DFT results

compound	space group	case	functional	remark	volume per atom [Å³ per atom]	experiment
BaZrPd2Sb2	P-3m1	+1.5% biaxial strain in the (0001) plane	DFT-PBEsol	-	24.4	-
Ba7Bi3S2	I4/mmm, #139	-	SevenNet-l3i5 (machine-learned potential)	-	44.5	-
C12H12N2Te2	P-1, #2	at 8 GPa	r2SCAN+D3(BJ)	-	8.6	C12H12N2Te2 (P-1) at ambient pressure: volume 11.63 Å³/atom (93 K, diffraction)
Sr3Zn4Si2	C2/m, #12	+2.25% biaxial strain in the (001) plane	SevenNet-0 (machine-learned potential)	-	25.6	-
Cs3NaS4	Immm	-	DFT-HSE06	-	35.3	-
C14H18Br2At2N2	P-1, #2	at 4.5 GPa	DFT-HSE06	doubtful: the cell isn't fully relaxed	10.2	-
LiOsCl6	R-3m	at 1 GPa	DFT-r2SCAN	-	27.7	-
RhNiAgIn3	Amm2, #38	-	BEEF-vdW	-	18.1	-
C15 Au2Pb	-	-1% biaxial strain in the (001) plane	DFT (LDA)	-	20.4	unstrained Au2Pb (Fd-3m): volume 20.75 Å³/atom (diffraction)
VMnFe4	F-43m, #216	-	BEEF-vdW	doubtful	12.5	-
ScCoGa5	P4/mmm, #123	-	HISS	-	15.5	-
Zr2CoAs2	P6_3/mmc, #194	-	DFT-HSE06	-	17.3	-
Co2NiCu4	P1, #1	-	MACE-MPA-0 (machine-learned potential)	-	11.5	-
Y3NiZn2Al3	P-62m	-1% uniaxial strain along [0001]	MACE-MPA-0 (machine-learned potential)	-	19.8	-
SrAg2GeS4	Pmn2_1, #31	+1.5% biaxial strain in the (100) plane	DFT-PBEsol	-	23.8	-
Ni2CuSe6	C2/m, #12	-	r2SCAN+D3(BJ)	-	18.2	-